Computed values

Compound, Space group, Functional, Result, measured
SrMnO3, Pnma, r2SCAN, largest atomic moment 2.40 μB; magnetisation 0.00 T; lead of parallel spins over the best other order -143 meV per magnetic atom, "SrMnO3 (cubic perovskite, Pm-3m): ordered moment = 2.6 μB (for Mn)"
rhombohedral LiSc₆RuI₁₂, "R3̄, no. 148", r2SCAN+rVV10, volume 32.4 Å³ per atom, -
orthorhombic Cs₃Pt₆Ge₄Si₂(001) surface, "Fmmm, no. 69", r2SCAN, surface energy 0.28 J/m², -
SnTe, Pnma, HSE06, calculated least direct gap 0.70 eV; calculated band gap with spin-orbit coupling 0.18 eV, "SnTe (NaCl type, Fm-3m): band gap = 0.18 eV (300 K); SnTe (rock salt, Fm-3m): band gap = 0.18 eV"
orthorhombic Zr₂Fe₂GeSi, "Pmc2₁, no. 26", r2SCAN, largest atomic moment 2.46 μB; magnetisation 0.51 T; size of the spin polarisation at Fermi level 15 %; lead of parallel spins over the best other order 24 meV per magnetic atom, -
orthorhombic PbCd₄Al₁₂S₂₁, "Fmm2, no. 42", r2SCAN+rVV10, net moment 0.00 μB per atom, -
double perovskite LiLa₂SbO₆(100) surface, -, r2SCAN, surface energy 1.05 J/m², -
triclinic CsLiSnS₃, "P1̄, no. 2", r2SCAN+rVV10, net moment 0.00 μB per atom, -
tetragonal PbLa₂Sb₂Te₃, "P4/nmm, no. 129", r2SCAN+rVV10, net moment 0.00 μB per atom, -
Ti5C4O2, C2/m, r2SCAN, volume 10.7 Å³ per atom, -
monoclinic Y₂Sc₄WN₈, "C2/m, no. 12", r2SCAN, net moment 0.00 μB per atom, -
orthorhombic Cs₂AgVSe₂S₂, "Fdd2, no. 43", r2SCAN, net moment 0.00 μB per atom, -
Os2TiSi, Fm-3m, r2SCAN+rVV10, volume 13.4 Å³ per atom, -
As7Cl3, P-3, r2SCAN+rVV10, density 3.89 g/cm³; energy above competing phases 23 meV/atom; cohesive energy 2.88 eV/atom, -
monoclinic Nb₉Ni₁₁Sn₁₁, "C2, no. 5", r2SCAN, energy of formation -0.29 eV per atom, -
Ba2SrSc2WO9, P-3m1, HSE06, calculated least direct gap 3.91 eV; density 6.31 g/cm³; energy above competing phases 0 meV/atom, -